{"formula": "orthorhombic Sr2YS3", "sg": "No. 71", "xc": "r²SCAN+rVV10", "net magnetic moment μ [μB per atom]": 0.0}
{"formula": "orthorhombic NaCuZrSe3", "sg": "No. 62", "xc": "DFT (r2SCAN)", "E_f [eV/atom]": -1.3}
{"formula": "monoclinic Y2TiVO6", "sg": "No. 14", "xc": "DFT-PBE", "ρ_calc [g/cm3]": 5.37, "energy above the lowest-energy combination of other phases [meV atom⁻¹]": 60, "E_coh [eV/atom]": 6.87}
{"formula": "rhombohedral CsZn3ScSe5", "sg": "No. 160", "xc": "DFT (r2SCAN)", "net magnetic moment μ [μB per atom]": 0.0}
{"formula": "orthorhombic K2CoO3", "sg": "No. 63", "case": "transition: Néel", "xc": "r²SCAN+U fit to orders", "Weiss temperature θ from a fit to spin-configuration energies [K]": -146, "magnon bandwidth from energy mapping [meV]": 26, "magnon speed from a fit to the energies of magnetic configurations [km s⁻¹]": 10.5}
{"formula": "monoclinic C3S2Cl4", "sg": "No. 11", "xc": "r²SCAN+D4", "E_f [eV/atom]": -0.1}
{"formula": "tetragonal Li2PbI4", "sg": "No. 139", "xc": "r²SCAN+rVV10", "ρ_calc [g/cm3]": 5.06, "energy above the lowest-energy combination of other phases [meV atom⁻¹]": 50, "E_coh [eV/atom]": 2.78}
{"formula": "orthorhombic NbMnBe", "sg": "No. 74", "xc": "DFT (r2SCAN)", "net magnetic moment μ [μB per atom]": 0.0}
{"formula": "orthorhombic Li2FeCl4 (lithium iron(II) chloride)", "sg": "No. 65", "xc": "DFT (r2SCAN)", "average volume per atom [Å3/atom]": 19}
{"formula": "Sr2Fe2OS2F2", "sg": "I4/mmm", "xc": "a test of r²SCAN's magnetic order (no splitting calculated)", "mean AM spin splitting at the HSE06 level [eV]": 0.000}
{"formula": "orthorhombic BaLa2S4", "sg": "No. 63", "xc": "DFT (r2SCAN)", "E_f [eV/atom]": -2.5}
{"formula": "monoclinic NaV2O4", "sg": "No. 12", "xc": "DFT-PBE", "E_f [eV/atom]": -2.2}
{"formula": "ScGaI6", "sg": "R3", "xc": "hybrid DFT (HSE06)", "calculated smallest valence-to-conduction band separation at the same k-point [eV]": 2.17}
{"formula": "orthorhombic K2ZnS2", "sg": "No. 72", "case": "start: r²SCAN", "xc": "GW (G0W0 from r²SCAN)", "calculated band gap E_g [eV]": 4.6, "lab value": "optical gap = 3.9 eV (powder, diffuse reflectance)"}
{"formula": "orthorhombic RhSn2", "sg": "No. 64", "xc": "DFT (r2SCAN)", "ρ_calc [g/cm3]": 9.19, "energy above the lowest-energy combination of other phases [meV atom⁻¹]": -34, "E_coh [eV/atom]": 4.39, "N(E_F) [per eV per atom]": 0.29, "lab value": "RhSn2 (CoGe2 type): density = 9.39 g/cm³ (low-temperature form)"}
{"formula": "LuMn5Bi6", "sg": "C2/m", "xc": "DFT (r2SCAN)", "net magnetic moment μ [μB per atom]": 1.7}